First-principles data

compound & symmetry & system & measured & functional & result \\
\hline
KCuC2 & P4/mmm & - & KCuC2 (P42/mmc): volume = 22.92 Å³/atom (diffraction) & DFT (r2SCAN) & volume per atom 22.3 Å³ per atom \\
BaSrCd2Sb4 & P4mm & 1 + 1 superlattice & - & PBEsol+D3(BJ) & volume per atom 27.7 Å³ per atom \\
C14 Nb2Co3Si & - & - & - & OFR2 & density of states within about 0.4 eV of the Fermi energy 1.127 states/eV per atom \\
intermetallic FeIr2Co & P4/mmm & - & - & DFT-PBEsol & C11 485.9 GPa; C12 201.2 GPa; C13 204.8 GPa; C33 406.1 GPa; C44 228.1 GPa; largest normal-mode wavenumber at the simulation cell's Brillouin-zone center 239.6 1/cm \\